How well do first-principles methods describe LiCN (Pnma)?

Formation energy: experiment: -121 kJ/mol, or -0.418 eV/atom (formation enthalpy) | calculated: r2SCANh -0.334 eV/atom; HSE06 -0.298 eV/atom; GGA-PBE -0.262 eV/atom; GGA-PBEsol -0.22 eV/atom; r2SCAN+rVV10 -0.324 eV/atom; r²SCAN -0.33 eV/atom; PET-OMat-S+D3(BJ) (machine-learned potential) -0.326 eV/atom
Density: experiment: 1.075 g/cm³ (298 K) | calculated: HSE06 1.019 g/cm³; r2SCANh 1.05 g/cm³; GGA-PBE 1 g/cm³; GGA-PBEsol 1.049 g/cm³; r2SCAN+rVV10 1.17 g/cm³; r²SCAN 1.05 g/cm³
Volume: experiment: 17.69 Å³/atom (diffraction) | calculated: GGA-PBE 18.3 Å³/atom; r2SCANh 17.43 Å³/atom; r²SCAN 17.48 Å³/atom; PET-OMat-S+D3(BJ) (machine-learned potential) 15.5 Å³/atom; PET-MAD-S 1.6 (machine-learned potential) 17.62 Å³/atom; r2SCAN+rVV10 15.52 Å³/atom; GGA-PBEsol 17.4 Å³/atom; HSE06 17.78 Å³/atom; PET-OMAD-S (machine-learned potential) 16.92 Å³/atom